formula  space group  case  method  remark  result  lab value
AlFeSi  I4mm, #107  neutral iron-site vacancy (V_Fe), 27-atom supercell  OFR2  -  density of states within about 0.4 eV of the Fermi level 0.251 states/eV per atom; spin polarisation near the Fermi level 46.59 %; net spin moment of the cell 7 μB; largest spin moment on one atom 1.147 μB  -
CScSnZr  P-3m1, #164  -  HSE06  -  density of states within about 0.4 eV of the Fermi level 0.333 states/eV per atom  -
SrCu2AsSb  P4/nmm  -  vdW-DF-C09  -  density of states within about 0.4 eV of the Fermi level 0.349 states/eV per atom  -
YAg7Al5  C2  neutral Ag-on-Al antisite (site 2 of 3), 26-atom cell  r2SCAN+SOC  -  density of states within about 0.4 eV of the Fermi level 0.306 states/eV per atom  -
L10 CoPt  -  -  r2SCAN  -  density of states within about 0.4 eV of the Fermi level 0.831 states/eV per atom; spin polarisation near the Fermi level -64.52 %; largest spin moment on one atom 2.118 μB  ordered moment = 1.7 μB (for Co, on a powder)
CaF2-type Al2Pt  -  platinum-site tungsten (W_Pt), sublattice concentration 1/8  SCAN  -  density of states within about 0.4 eV of the Fermi level 0.468 states/eV per atom  -
AgPd6Pt  P4/mmm, #123  neutral palladium-site vacancy (V_Pd) (next to 2 Ag, 8 Pd and 2 Pt), 32-atom supercell  MGGAC  -  density of states within about 0.4 eV of the Fermi level 1.370 states/eV per atom  -
Hf3Ti3C2N4  P3m1  W substituting for Hf (site 3 of 3), 1 in 12  HSE06  -  density of states within about 0.4 eV of the Fermi level 0.256 states/eV per atom  -
CCo2  Pnnm, #58  cobalt-site tin (Sn_Co), sublattice concentration 1/16  HSE06  doubtful: it relaxed to a cell whose proportions differ from the given one's by over 8%  density of states within about 0.4 eV of the Fermi level 0.413 states/eV per atom  -
Ag2HfS6Ti2  P-31m, #162  titanium-site magnesium (Mg_Ti), 16.7% Mg-doped  vdW-DF-cx  -  density of states within about 0.4 eV of the Fermi level 0.482 states/eV per atom  -
AsS2Sc4Si  P2/m, #10  arsenic-site phosphorus (P_As), sublattice concentration 1/4  PBEsol  -  density of states within about 0.4 eV of the Fermi level 0.289 states/eV per atom  -
V3W5  Im-3m, #229  tungsten-site zirconium (Zr_W) (next to 8 W), sublattice concentration 1/20  r2SCAN  -  density of states within about 0.4 eV of the Fermi level 0.724 states/eV per atom  -
NbVAu10  C2/m  -  AM05  not the ground state; doubtful: the run may have ended in a false, metastable or unconverged electronic or spin state  density of states within about 0.4 eV of the Fermi level 0.802 states/eV per atom; spin polarisation near the Fermi level 21.33 %  -
Sr2MgAg3Bi4  C222  Na substituting for Sr, 1 in 6  BLYP  -  density of states within about 0.4 eV of the Fermi level 0.162 states/eV per atom  -
hP12-B2W  P6_3/mmc, #194  boron-site tellurium (Te_B) (site 2 of 3), sublattice concentration 1/32  r2SCAN+SOC  -  density of states within about 0.4 eV of the Fermi level 0.292 states/eV per atom  -
TaNb12Sb3  Pmmm  Ti substituting for Nb (site 3 of 5), 8.33% Ti  PBEsol  -  density of states within about 0.4 eV of the Fermi level 0.839 states/eV per atom  -